crystal, space group, system, measured, method, remark, result
BaZnOS, Cmcm, +2.4% biaxial strain in the (100) plane, "unstrained BaZnOS (Cmcm): volume = 19.47 Å³/atom (240 K, diffraction)", CHGNet 0.3.0 (machine-learned potential), -, volume 20.8 Å³/atom
SnGeO₄, Pmn2₁, -1% uniaxial strain along [100], -, PBEsol, -, calculated band gap 1.04 eV
Ba2ZrFeO6, Fm-3m, -, -, MACE-MPA-0 (machine-learned potential), -, lowest optical phonon at the zone centre (negative if imaginary) 108.1 cm⁻¹
Au3Mg, Pm-3m, -, -, LDA, -, formation energy -0.42 eV/atom
GeSi₇, R3, -3% biaxial strain in the (0001) plane, -, GFN1-xTB (tight binding), -, calculated band gap 0.00 eV
IrTi₃Si₄, Pm, -1% biaxial strain in the (001) plane, -, MACE-MPA-0 (machine-learned potential), -, "energy relative to the unstrained cell 1.736 meV/atom; mean in-plane stress, positive in tension -1.951 GPa"
AgNi, R3̄m, +1% uniaxial strain along [0001], -, PBEsol, -, mean transverse strain -0.251 %
Ti₅Ge₃, P6₃/mcm, -, -, r2SCAN, -, density of states within about 0.4 eV of the Fermi level 0.663 states/eV per atom
NbBiLi₂O₆, P4/m, -, -, PBEsol, -, volume 12.1 Å³/atom
HfGeSi₂S₈, P3m1, -, -, r2SCAN, -, density 1.881 g/cm³; mean distance to the nearest neighbour 2.139 Å; lattice constant a 7.079 Å; lattice constant c 11.47 Å
HfSi₃O₈, P3, -, -, RPBE, doubtful: it includes the strain energy of another functional's geometry, formation energy -2.63 eV/atom
GaAlAs2, Pmn21, -, -, PBEsol, -, calculated smallest direct gap 1.010 eV
AlIn₃N₄, Pm, "-2.25% uniaxial strain along [010], other dimensions held", -, HSE06@PBE, -, calculated smallest direct gap 1.244 eV
tetragonal perovskite lead titanate, -, "+2.4% biaxial strain in the (100) plane, other dimensions held", -, revPBE, -, "energy relative to the unstrained cell 6.825 meV/atom; mean in-plane stress, positive in tension 2.922 GPa"
Mg2GeSiN4, Pc, -, -, revPBE+D3(BJ), -, hole mass (harmonic mean over directions) 1.663 m_e
ZnCd3Te4, P-43m, -, -, MACE-MPA-0 (machine-learned potential), -, longitudinal speed of sound in a polycrystal 3.147 km/s; transverse speed of sound in a polycrystal 1.560 km/s; elastic Debye temperature 159.5 K
Zr₃HfO₈, Amm2, "+1% biaxial strain in the (010) plane, other dimensions held", -, PBEsol, doubtful, hole mass (harmonic mean over directions) 1.548 m_e
CdZnS2, P-4m2, -, -, PBEsol, -, calculated band gap 1.17 eV
LiH, Fm-3m, -, volume = 8.45 Å³/atom (diffraction), PBE, -, volume 8.2 Å³/atom
vulcanite copper monotelluride, Pmmn, -, -, LDA, -, density of states within about 0.2 eV of the Fermi level 0.352 states/eV per atom; mean Fermi velocity 7.346 10⁵ m/s
ZnMn₆GeC₂, P4/mmm, +1% uniaxial strain along [001], -, LDA, -, volume 10.4 Å³/atom
Zn6MoWN8, Pm, +1% biaxial strain in the (010) plane, -, PBEsol, doubtful, electron effective mass 1.53 m_e
GaIn₂As₃, I4̄m2, -3% biaxial strain in the (001) plane, -, PET-OMAD-S (machine-learned potential), -, volume 25.6 Å³/atom
SnSi4C5, R3m, +1.5% biaxial strain in the (10-10) plane, -, PBEsol, -, "hole mass (harmonic mean over directions) 0.584 m_e; energy relative to the unstrained cell 7.453 meV/atom; mean in-plane stress, positive in tension 6.902 GPa"
Co₃Fe₃Si₂, R3m, +1% biaxial strain in the (0001) plane, "unstrained Fe1.5Co1.5Si (alloy, Fm-3m): saturation moment per atom = 1.405 μB (1.8 K, SQUID magnetometry)", MS2, -, magnetic moment 1.38 μB/atom
PbSnSSe, R3m, -, -, PET-OMAD-S (machine-learned potential), -, shear modulus (Hill average) 24.66 GPa; Young's modulus (Hill average) 63.97 GPa; elastic constant C11 85.13 GPa; elastic constant C12 29.94 GPa; elastic constant C13 43.81 GPa; elastic constant C33 67.26 GPa
Si2GeSn, Pmm2, +1% uniaxial strain along [001], -, PW91, doubtful: the gap is so narrow that the bands may be crossed or inverted, calculated smallest direct gap 0.401 eV
Sr₃As₄, Fdd2, -, -, MACE-MPA-0 (machine-learned potential), -, formation energy -0.93 eV/atom
RbO₄Cl, F4̄3m, -, volume = 18.65 Å³/atom (diffraction), PET-OMat-S+D3(BJ) (machine-learned potential), -, volume 18.8 Å³/atom
PrCeH₄, R3̄m, -, -, PET-OMat-S (machine-learned potential), -, lowest optical phonon at the zone centre (negative if imaginary) 82.12 cm⁻¹
Ni₄GeSi₃, Pm, -1.5% biaxial strain in the (001) plane, -, PBEsol, -, density of states within about 0.2 eV of the Fermi level 0.289 states/eV per atom
Nb₃Ta₃Ti₂C₄, P3m1, -, -, r2SCAN, -, volume 13.7 Å³/atom